Simulation summary

1. ordered Sc0.5Al0.5N (P3m1), at 6 GPa: GGA-PBE theoretical band gap E_g 3.2 eV
2. Ge2TiV (Pmm2): GGA-PBE shear sound speed (polycrystalline) 3.005 km s⁻¹, Debye temperature (elastic) 402.0 K
3. N2SiZn (P-6m2): r2SCAN+D3(BJ) density of states N(E) averaged over approximately E_F ± 0.2 eV 0.258 states/eV per atom, average v_F 5.332 10⁵ m/s
4. Ge2Si4W3 (Fmm2), +1.6% equibiaxial strain in (010), other strain components zero: r²SCAN mean nearest-neighbour (NN) spacing 2.616 Å, shortest Si nearest-neighbour distance 2.599 Å, maximum first-shell Si–neighbour separation r_max 2.760 Å
5. ordered In0.5Ga0.5S0.5Se0.5 (P-3m1), (0001) biaxial strain, ε = +1.2%: PBE+D3(BJ) lowest Γ-point phonon frequency excluding acoustic modes (imaginary reported as negative) 19.86 cm⁻¹
6. KNa2S3 (Amm2): r2SCAN+D3(BJ) (remark: doubtful: it includes the strain energy of another functional's geometry) ΔE_f -1.1 eV/atom
7. ordered AlP0.2As0.8 (I-4), (001) biaxial strain, ε = -1.5%: r2SCAN+D4 theoretical lowest direct bandgap 2.072 eV
8. GdRu4Ga8 (I4/mmm), +3% biaxial strain in the (001) plane, other dimensions held: GGA-PBEsol mean nearest-neighbour (NN) spacing 2.671 Å, shortest Ru nearest-neighbour distance 2.606 Å, maximum first-shell Ru–neighbour separation r_max 2.765 Å
9. O6ScY3 (R3): GGA-PBEsol volume per atom 15 Å^3/atom
10. ordered InAl0.5Ga0.5O3 (Cm): MACE-MPA-0 (machine-learned potential) volume per atom 13 Å^3/atom
11. Mg3MnO6Zn2 (P3m1): GGA-PBEsol (remark: not the ground state) ΔE_f -2.0 eV/atom
12. GeSe, sheet: HSE03 ionization energy 4.4 eV
13. O7ScSi2Y (C2): r²SCAN (remark: doubtful: it includes the strain energy of another functional's geometry) ΔE_f -3.5 eV/atom
14. β-AuTi3 (Pm-3n): r²SCAN (remark: without LO-TO splitting) highest-frequency Γ mode without LO–TO splitting 317 cm⁻¹
15. ordered Cd0.5Hg0.5S (R3m), (0001) biaxial strain, ε = +2.4%: PET-OMAD-S (machine-learned potential) volume per atom 26 Å^3/atom
16. wurtzite BN: LAK theoretical lowest direct bandgap 9.219 eV; vs observed: BN (hexagonal (h-BN), P63/mmc): smallest direct gap 6.4 eV (film, 300 K, photocurrent spectroscopy)
17. NbS2Se6W3 (P3m1), (0001) biaxial strain, ε = +1.2%: r2SCAN+D3(BJ) a 3.343 Å, c 25.49 Å, ρ 7.957 g/cm3, mean nearest-neighbour (NN) spacing 2.515 Å, shortest Se nearest-neighbour distance 2.538 Å, maximum first-shell Se–neighbour separation r_max 2.574 Å
18. spinel MnO2, ferromagnetic: WC net magnetic moment μ 1.0 Bohr magnetons per atom
19. trigonal IrTe2: rev-vdW-DF2 ΔE_f -0.1 eV/atom
20. I3LiPb (Pm-3m): DFT-LDA volume per atom 47 Å^3/atom
21. As3AuIn3P (Amm2), at the lattice parameters of GaIn3PAs3: GGA-PBE theoretical band gap E_g 0.0 eV
22. GeIr3Si2Ti3 (P-6), (0001) biaxial strain, ε = +2%: PET-OMAD-S (machine-learned potential) (remark: doubtful) volume per atom 15 Å^3/atom
23. ordered W0.5Mo0.5Se1.5Te0.5, isolated sheet: GGA-PBEsol (remark: doubtful) ionization energy 5.3 eV
24. B4Mn (Pnnm), ferromagnetic: revPBE net magnetic moment μ 0.1 Bohr magnetons per atom
25. ordered ZnS0.5Se0.5 (R-3m): WC ΔE_f -0.5 eV/atom
26. MoWO5 (Amm2), on the lattice of HfWO5: GGA-PBE density of states N(E) averaged over approximately E_F ± 0.2 eV 0.335 states/eV per atom
27. ordered W0.75Mo0.25O3 (Pmm2): GGA-PBEsol a 5.320 Å, unit cell dimension b 10.64 Å, c 3.937 Å, ρ 6.253 g/cm3, mean nearest-neighbour (NN) spacing 1.827 Å, shortest Mo nearest-neighbour distance 1.719 Å
28. beta-O3Sb2, (001) biaxial strain, ε = +4.5%: MACE-MPA-0 (machine-learned potential) E(ε) − E(0) 11.29 meV atom⁻¹, ⟨σ_∥⟩ (tension positive) 1.820 GPa
29. ordered Ba0.5Sr0.5MnO3 (P-6m2): DFT-LDA (remark: not the ground state) net magnetic moment μ 0.6 Bohr magnetons per atom
30. cubic double perovskite Ba2O6WZn, +1.2% [110] uniaxial strain: GGA-PBEsol volume per atom 13 Å^3/atom; vs observed: unstrained Ba2O6WZn (Fm-3m): volume 13.37 Å³/atom (diffraction)
31. K2Se3 (Cmc2_1): CHGNet 0.3.0 (machine-learned potential) (remark: doubtful: it relaxed to a cell whose proportions differ from the given one's by over 8%) lowest Γ-point phonon frequency excluding acoustic modes (imaginary reported as negative) 13.05 cm⁻¹
32. KPZn (P6_3/mmc), (0001) biaxial strain, ε = +2%: HSE06@PBE theoretical band gap E_g 1.6 eV